First-principles data

Formula & Space group & Case & Functional & Remark & Result & experiment \\
\hline
trigonal BaSi2 & P-3m1, trigonal & - & DFT (PBEsol) & - & calculated density 4.345 g/cm^3; average nearest-neighbor distance 2.702 angstrom; lattice parameter a 4.047 angstrom; length of lattice vector c 5.215 angstrom; ⟨d⟩ from the Si site to its 3 NNs 2.409 angstrom & density 4.26 g/cm³ (high-pressure form, EuGe2 type), a = 4.047, c = 5.33 Å (experimental value quoted from Evers) \\
Hf3Mo3Sn2 & R32, rhombohedral & - & r2SCAN meta-GGA & - & theoretical electronic band gap 0.0 eV & - \\
Mg4ZnO5 & I4/m, tetragonal & - & DFT (PBE) & doubtful & mh* (harmonic average over directions) 2.581 mₑ & - \\
rutile VO2 & - & - & r2SCAN meta-GGA & - & lowest optical-branch frequency at the BZ center (negative for an imaginary mode) -292.9 1/cm & - \\
In3AlP2As2 & R3m, rhombohedral & - & TPSS & - & average electron effective mass 0.04 mₑ & - \\
Cd6SSe2Te3 & P3m1 & - & Stillinger-Weber (force field) & - & lowest optical-branch frequency at the BZ center (negative for an imaginary mode) 29.90 1/cm & - \\
chalcopyrite MgGeAs2 & - & - & MS2 & - & mh* (harmonic average over directions) 0.202 mₑ & - \\
Ge2SSe & P2_1/m, monoclinic & - & GW (G₀W₀@PBE) & - & theoretical electronic band gap 1.2 eV & Ge2SSe (alloy, Pnma): band gap 1.38 eV (polarised absorption and photoreflectance) \\
Mg3SeTe2 & P-3m1, trigonal & - & MACE-MPA-0 (machine-learned potential) & - & modulus of rigidity (Hill average) 27.51 GPa; modulus of elasticity (Hill average) 69.19 GPa; elastic constant C11 82.68 GPa; elastic constant C12 29.23 GPa; elastic constant C13 28.54 GPa; elastic constant C33 90.00 GPa & - \\
Ga3PAs2 & Cm, monoclinic & - & PBE+D3(BJ) & - & theoretical lowest direct band-gap energy E_dir 0.781 eV & - \\
Sc2AlN3 & P-3m1, trigonal & - & DFT (PBE) & - & mh* (harmonic average over directions) 0.442 mₑ; modulus of rigidity (Hill average) 144.8 GPa; modulus of elasticity (Hill average) 353.7 GPa; elastic constant C11 426.7 GPa; elastic constant C12 120.1 GPa & - \\
La3YO6 & P3m1, trigonal & under uniaxial strain of -1% in the [1-100] direction & DFT (PBE) & - & atomic volume 16 Å3/atom & - \\
Ga2NP & R3m, rhombohedral & - & PET-OMat-S (machine-learned potential) & - & enthalpy of formation -0.2 eV/atom & - \\
PdFeZn2 & P4/mmm, tetragonal & - & rVV10 & - & net magnetization 0.5 Bohr magnetons per atom & - \\
BaSrHfSnO6 & P4/nmm, tetragonal & - & MACE-MPA-0 (machine-learned potential) & - & atomic volume 14 Å3/atom & - \\
OsBC & P-6m2, hexagonal & fixed CoBC cell & RPBE & - & mean density of states in a window of roughly ±0.2 eV centred on EF 0.734 states/eV per atom; avg. Fermi velocity vF 4.449 10⁵ m/s & - \\
rock-salt RbF & Fm-3m & - & DFT (PBE) & - & atomic volume 23 Å3/atom & volume 22.43 Å³/atom (diffraction) \\
1T-TiSe2 & - & -2% (0001) biaxial strain & rev-vdW-DF2 & doubtful: the average over energy may be far from the value at the Fermi level itself, and can even change the other way & mean density of states in a window of roughly ±0.2 eV centred on EF 0.342 states/eV per atom & - \\
cuprite (Cu2O) & - & +4.5% biaxial strain parallel to (001), zero out-of-plane strain & DFT-LDA & - & theoretical electronic band gap 0.2 eV & unstrained Cu2O (cuprite, Pn-3m): band gap 2.1 eV \\
Li4SrSe2I2 & P4/mmm, tetragonal & - & MACE-MPA-0 (machine-learned potential) & - & elastic constant C44 7.49 GPa; Poisson's ratio (Hill) 0.309; longitudinal sound velocity vl (polycrystalline) 3.329 km s⁻¹; transverse elastic wave velocity in the polycrystal 1.750 km s⁻¹; ΘD (elastic) 189.7 K & - \\
SnSe & - & two-dimensional (2D) nanosheet, ε_biax = -1% in plane & GLLB-SC & doubtful & mh* (harmonic average over directions) 0.103 mₑ & - \\
half-Heusler ScPdSb & - & - & DFT-LDA & - & calculated density 7.451 g/cm^3; average nearest-neighbor distance 2.704 angstrom; lattice parameter a 6.244 angstrom; ⟨d⟩ from the Pd site to its 8 NNs 2.704 angstrom & - \\
CdHg3S4 & P3m1, trigonal & - & WC & - & atomic volume 25 Å3/atom & - \\
LiPN2 & I-42d & -0.5% biaxial strain in the (001) plane & DFT (PBE) & - & relative change in the (001) interplanar spacing 0.549 % & - \\
W2S3Se & P3m1, trigonal & - & GFN1-xTB (tight binding) & - & atomic volume 17 Å3/atom & - \\
Ge4SSeTe2 & Pm, monoclinic & - & DFT-LDA & - & theoretical electronic band gap 0.3 eV & - \\
M'-YTaO4 & - & - & r2SCAN meta-GGA & - & atomic volume 12 Å3/atom & volume 12.22 Å³/atom (diffraction) \\
CsAuF2 & R-3m, rhombohedral & - & DFT (PBE) & doubtful & mh* (harmonic average over directions) 2.203 mₑ & - \\
LiBi & P4/mmm, tetragonal & - & DFT (PBE) & - & atomic volume 24 Å3/atom & - \\
Al3In & I4/mmm & -2% biaxial strain in the (001) plane & DFT-LDA & doubtful: the k-mesh, or the interpolation on it, may be too coarse & lowest optical-branch frequency at the BZ center (negative for an imaginary mode) 107.0 1/cm & - \\
Ge7Sn & P3m1, trigonal & - & MACE-MPA-0 (machine-learned potential) & - & atomic volume 25 Å3/atom & - \\
Sn3N4 & I-43d, cubic & - & PET-MAD-S 1.6 (machine-learned potential) & - & B0 98 GPa & Sn3N4 (γ, spinel, Fd-3m): bulk modulus 149 GPa (equation of state) \\